Calculated properties

## villiaumite (sodium fluoride)
GW (G₀W₀@PBE) results
theoretical minimum vertical band gap: 10.64 eV
experiment: band gap 11.6 eV (NaCl structure)

## Ga2PAs (space group P3m1)
HSE06@PBE results
theoretical minimum vertical band gap: 1.617 eV
experiment: GaP0.5As0.5 (alloy, F-43m): smallest direct gap 2.04 eV (polycrystal, 1e+17 carriers per cm³, 300 K, electroreflectance)

## rutile SnO2 (space group P42/mnm)
rev-vdW-DF2 results
theoretical minimum vertical band gap: 0.380 eV
experiment: band gap 3.7 eV (rutile)

## SnSi<sub>3</sub> (space group #160)
HSE06@PBE results
theoretical minimum vertical band gap: 0.908 eV

## GaAl<sub>2</sub>N<sub>3</sub> (space group #156), -3% biaxial strain in (0001), no Poisson relaxation
GW (G₀W₀@PBE) results
theoretical minimum vertical band gap: 4.742 eV
experiment: GaAl2N3 (alloy, P63mc): band gap 4.87 eV (film, optical transmittance and reflectance)

## pyrite-type ruthenium(IV) sulfide (space group #205)
PBE results
theoretical minimum vertical band gap: 0.826 eV
experiment: smallest direct gap 1.85 eV

## cubic barium difluoride (space group #225), -1.2% axial strain in the [001] direction
vdW-DF results
theoretical minimum vertical band gap: 6.636 eV
experiment: unstrained BaF2 (fluorite, Fm-3m): smallest direct gap 11.0 eV (single crystal, Γ15-Γ1 interband transition, above exciton peak, reflection spectra)

## aluminium nitride (space group #216)
HSE06@PBE results
theoretical minimum vertical band gap: 5.515 eV
experiment: AlN (F-43m): smallest direct gap 5.93 eV (film, spectroscopic ellipsometry)

## InB3N4 (space group P-43m), +1.5% biaxial strain in the (001) plane, other dimensions held
r²SCAN results
theoretical minimum vertical band gap: 3.666 eV

## GeSiC<sub>2</sub> (space group #115), -0.5% axial strain in the [001] direction
revPBE+D3(BJ) results
theoretical minimum vertical band gap: 1.945 eV

## GeSi<sub>3</sub> (space group #115), under +4.5% shear between [110] and [001]
HSE06 results
theoretical minimum vertical band gap: 1.188 eV

## In2PAs (space group P-4m2)
GW (G₀W₀@PBE) results
theoretical minimum vertical band gap: 0.601 eV

## germanium carbide (space group #166), +2% axial strain in the [1-100] direction
HSEsol results
theoretical minimum vertical band gap: 2.245 eV

## hexagonal lanthanum sesquioxide (space group #164)
PBE0@PBE results
theoretical minimum vertical band gap: 6.576 eV
experiment: La2O3 (C-form, Ia-3): optical gap 5.6 eV (film, onset of strong absorption, UV absorption edge)

## alpha-hexaboron monoxide
LAK results
theoretical minimum vertical band gap: 2.281 eV

## zinc germanium dinitride (space group #166), +2.4% biaxial strain in (0001), no Poisson relaxation
RPBE results
theoretical minimum vertical band gap: 0.765 eV
experiment: ZnGeN2 (Pna21): band gap 3.4 eV (vapor-liquid-solid grown, photoluminescence)

## LiZnP (space group F-43m)
GW (G₀W₀@PBE) results
theoretical minimum vertical band gap: 2.378 eV

## rock salt caesium fluoride (space group #225), pressure: 1 GPa
GW (G₀W₀@PBE) results
theoretical minimum vertical band gap: 8.471 eV

## CdSnSSe (space group R3m), on the lattice of PbSnSSe
PBEsol results
theoretical minimum vertical band gap: 0.482 eV

## marcasite-type iron diphosphide (space group #58)
GW (G₀W₀@PBE) results
theoretical minimum vertical band gap: 0.986 eV

## InAl<sub>2</sub>PAs<sub>2</sub> (space group #156), constrained to the GaAl<sub>2</sub>PAs<sub>2</sub> lattice
PBEsol results
theoretical minimum vertical band gap: 1.247 eV

## OsAsS (space group #14), constrained to the FeAsS lattice
LDA results
theoretical minimum vertical band gap: 1.706 eV

## B<sub>2</sub>PSb (space group #115), pressure: 8 GPa
rSCAN results
theoretical minimum vertical band gap: 0.795 eV

## rock salt calcium monotelluride (space group #225)
HSE06@PBE results
theoretical minimum vertical band gap: 3.564 eV